First-principles data

At the HISS+SOC level, NaBiHf2O6 [Imm2] (uniaxial strain ε = +2% along [001]) shows a calculated smallest direct gap of 4.893 eV, an energy relative to the unstrained cell of 2.722 meV/atom and a uniaxial stress, positive in tension of 3.382 GPa. As measured, unstrained GeBi4Te7 (P-3m1) has a band gap of 0.21 eV (powder, temperature dependence of resistivity in the intrinsic region). At the GW (G0W0@PBEsol) level, GeBi4Te7 [P-3m1] (uniaxial strain ε = -0.8% along [11-20]) shows a calculated smallest direct gap of 0.808 eV. Experimentally, unstrained CdSe (hexagonal, P63mc) has a band gap of 1.74 eV. At the HSE level, wurtzite CdSe [P63mc] (uniaxial strain ε = -1% along [1-100]) shows a calculated smallest direct gap of 1.532 eV. According to HSE, Cs2MgI2Cl2 [I4/mmm] has a calculated smallest direct gap of 4.498 eV.